{"compound": "VPO4", "space_group": "I-4", "method": "r2SCAN+U", "atomic volume [Å³/atom]": 16.7, "measured": "VPO4 (Cmcm): volume = 10.65 Å³/atom (diffraction)"}
{"compound": "BaRh2Be2", "space_group": "I4/mmm", "system": "non-spin-polarized", "method": "DFT-r2SCAN", "atomic volume [Å³/atom]": 19.1}
{"compound": "Lu2MgSe4", "space_group": "Fd-3m", "method": "r2SCAN+rVV10", "atomic volume [Å³/atom]": 26.5}
{"compound": "KVMoO6", "space_group": "P21", "method": "r2SCAN+rVV10", "atomic volume [Å³/atom]": 13.5}